TiCu2Ag6 in Immm; PET-OMat-S (machine-learned potential); transverse speed of sound in a polycrystal 1.587 km/s; elastic Debye temperature 210.0 K
Y4BSeS2 in Cmmm; PET-OMat-S (machine-learned potential); transverse speed of sound in a polycrystal 3.380 km/s; elastic Debye temperature 400.0 K
Pd5PtSn8 in P2/m; MACE-MPA-0 (machine-learned potential); transverse speed of sound in a polycrystal 1.599 km/s; elastic Debye temperature 191.4 K
Y2NbVO8 in I-4m2; PET-MAD-S 1.6 (machine-learned potential); transverse speed of sound in a polycrystal 3.270 km/s; elastic Debye temperature 454.0 K
V4Se3S in Pm; PET-OMat-S (machine-learned potential); transverse speed of sound in a polycrystal 2.959 km/s; elastic Debye temperature 391.3 K
La2AgAuGa4 in Amm2; PET-OMat-S (machine-learned potential); transverse speed of sound in a polycrystal 2.147 km/s; elastic Debye temperature 255.3 K
In4AlP3Sb2 in Imm2; MACE-MPA-0 (machine-learned potential); transverse speed of sound in a polycrystal 2.236 km/s; elastic Debye temperature 243.7 K
Ti4V2Co5Ir in Cm; PET-OMat-S (machine-learned potential); transverse speed of sound in a polycrystal 2.664 km/s; elastic Debye temperature 376.6 K
Y4SeS3Te2 in C2; r2SCAN; transverse speed of sound in a polycrystal 2.404 km/s; elastic Debye temperature 254.6 K
VPd3 in P6_3/mmc; PBEsol; transverse speed of sound in a polycrystal 2.647 km/s; elastic Debye temperature 366.6 K [observed: VPd3 (I4/mmm): transverse speed of sound 2.66 km/s (by ultrasonic measurement, on a polycrystal)]
SrMnSi in P4/nmm; PBEsol; transverse speed of sound in a polycrystal 2.450 km/s; elastic Debye temperature 282.8 K
Fe8Pt4NiPd in Amm2; SevenNet-l3i5 (machine-learned potential); transverse speed of sound in a polycrystal 2.595 km/s; elastic Debye temperature 377.2 K
Sc4P2SeS in C2/c; PET-OMAD-S (machine-learned potential); transverse speed of sound in a polycrystal 3.946 km/s; elastic Debye temperature 494.6 K
MnPd2Au3Ni6 in Pmm2; MACE-MPA-0 (machine-learned potential); transverse speed of sound in a polycrystal 1.598 km/s; elastic Debye temperature 224.4 K
NbWCo10Pt2Al2 in Imm2; PET-OMat-S (machine-learned potential); transverse speed of sound in a polycrystal 2.619 km/s; elastic Debye temperature 378.3 K
Y6Rh2AlIn5Ge4 in Amm2; PET-OMAD-S (machine-learned potential); transverse speed of sound in a polycrystal 2.622 km/s; elastic Debye temperature 314.2 K
MnBe5Te6 in Cm; MACE-MPA-0 (machine-learned potential); transverse speed of sound in a polycrystal 2.538 km/s; elastic Debye temperature 290.2 K
Na3LiBe4Sb4 in I4mm; PET-OMAD-S (machine-learned potential); transverse speed of sound in a polycrystal 2.068 km/s; elastic Debye temperature 250.2 K
Mo2WNi3P3 in Amm2; MACE-MPA-0 (machine-learned potential); transverse speed of sound in a polycrystal 3.214 km/s; elastic Debye temperature 468.9 K
B12SbP in R3m; MACE-MPA-0 (machine-learned potential); transverse speed of sound in a polycrystal 5.610 km/s; elastic Debye temperature 867.4 K
Si5CGe4 in Cm; PBEsol; transverse speed of sound in a polycrystal 3.994 km/s; elastic Debye temperature 495.7 K
Hf3Zr3RuS in P1; PET-OMat-S (machine-learned potential); transverse speed of sound in a polycrystal 2.186 km/s; elastic Debye temperature 265.6 K
Y6MnSn2 in P-62m; PBEsol; transverse speed of sound in a polycrystal 2.287 km/s; elastic Debye temperature 253.7 K
CsRbCa2H6 in Fm-3m; PET-OMat-S+D3(BJ) (machine-learned potential); transverse speed of sound in a polycrystal 2.784 km/s; elastic Debye temperature 345.1 K
Ga3Al2N2SbP2 in Cm; PET-OMat-S (machine-learned potential); transverse speed of sound in a polycrystal 3.434 km/s; elastic Debye temperature 436.6 K
GaAl3As2SbP in Pm; r2SCAN; transverse speed of sound in a polycrystal 3.307 km/s; elastic Debye temperature 380.6 K
NbVAu10 in C2/m; MACE-MPA-0 (machine-learned potential) (remark: not the ground state); transverse speed of sound in a polycrystal 1.312 km/s; elastic Debye temperature 169.3 K
Sc2VAsO8 in I-4m2; PET-MAD-S 1.6 (machine-learned potential); transverse speed of sound in a polycrystal 3.946 km/s; elastic Debye temperature 580.0 K
Zn3CdSSe2Te in Pm; Stillinger-Weber (force field); transverse speed of sound in a polycrystal 2.518 km/s; elastic Debye temperature 287.6 K
ZrNi6Pt2 in Immm; SevenNet-0 (machine-learned potential); transverse speed of sound in a polycrystal 2.066 km/s; elastic Debye temperature 295.6 K
Pt2Co3NiCu6 in Cm; EAM (force field); transverse speed of sound in a polycrystal 2.178 km/s; elastic Debye temperature 321.6 K
Ta2Nb2Ir5 in Immm; MACE-MPA-0 (machine-learned potential); transverse speed of sound in a polycrystal 2.474 km/s; elastic Debye temperature 328.4 K